trigonal Zn5Sb2Br4 (P321) was studied in r2SCAN+rVV10, where its cell volume per atom equals 34.9 Å^3/atom.
Measurements on LiAlH4 (P21/c) find a volume of 11.47 Å³/atom (diffraction). Within DFT-r2SCAN, tetragonal LiAlH4 (lithium alanate) (I-4) is found to have a cell volume per atom of 15.4 Å^3/atom.
tetragonal Li2V8Au3H7 (I-4m2) was studied in DFT-r2SCAN, where its cell volume per atom equals 10.2 Å^3/atom.
Within DFT-r2SCAN, orthorhombic RhPd2CdPb2 (Cmmm) is found to have a cell volume per atom of 21.2 Å^3/atom.
Within r2SCAN+rVV10, monoclinic Mg2MnCrTe4 (C2) is found to have a cell volume per atom of 31.7 Å^3/atom.
hexagonal ThNi4Zn (P-6m2) was studied in DFT-PBEsol, where its cell volume per atom equals 14.0 Å^3/atom.
Within DFT-PBEsol, tetragonal CuAu2 (I4/mmm) is found to have a cell volume per atom of 15.2 Å^3/atom.
Within DFT-r2SCAN, monoclinic BaZnB2O5 (C2) is found to have a cell volume per atom of 13.2 Å^3/atom.
hexagonal ScNbN2 (P63/mmc) was studied in DFT-r2SCAN, where its cell volume per atom equals 10.8 Å^3/atom.
Within DFT-r2SCAN, tetragonal NiAuZn (P4mm) is found to have a cell volume per atom of 13.7 Å^3/atom.
Cs2Au (I4/mcm) was studied in DFT-r2SCAN, where its cell volume per atom equals 55.0 Å^3/atom.
YbCd2 (P63/mmc) was studied in DFT-r2SCAN, where its cell volume per atom equals 24.1 Å^3/atom.
Measurements on NbSb2 (C2/m) find a volume of 22.35 Å³/atom (diffraction). monoclinic NbSb2 (niobium diantimonide) (C2/m) was studied in vdW-DF3-opt2, where its cell volume per atom equals 22.7 Å^3/atom.
Within DFT-PBE, orthorhombic LiPtCu (Cmmm) is found to have a cell volume per atom of 13.2 Å^3/atom.
CaPd2Zn3 (P6/mmm) was studied in DFT-PBEsol, where its cell volume per atom equals 16.9 Å^3/atom.
Experiment gives NbSe2 (P63/mmc) a volume of 21.44 Å³/atom (diffraction). Within r2SCAN+D4, 2H-NbSe2 (P63/mmc) is found to have a cell volume per atom of 22.6 Å^3/atom.
Within DFT-r2SCAN, cubic Li2MgSb (Fm-3m) is found to have a cell volume per atom of 19.3 Å^3/atom.
Measurements on UO3 (Pm-3m) find a volume of 18.06 Å³/atom (diffraction). hexagonal UO3 (uranic oxide) (P63/mmc) was studied in r2SCAN+D4, where its cell volume per atom equals 12.7 Å^3/atom.
Within DFT-r2SCAN, Sc5Pt2Sb (I4/mcm) is found to have a cell volume per atom of 21.1 Å^3/atom.
tetragonal RhZn2 (P4/mmm) was studied in DFT-r2SCAN, where its cell volume per atom equals 16.4 Å^3/atom.
hexagonal SrPt2P (P6222) was studied in DFT-r2SCAN, where its cell volume per atom equals 19.9 Å^3/atom.
Rb2NaInI6 (Fm-3m) was studied in r2SCAN+rVV10, where its cell volume per atom equals 42.1 Å^3/atom.
orthorhombic Sr2Pr5Pt7 (Cmcm) was studied in r2SCAN+rVV10, where its cell volume per atom equals 24.7 Å^3/atom.
Within DFT-HSE06, hexagonal YAgO2 (P63/mmc) is found to have a cell volume per atom of 16.5 Å^3/atom.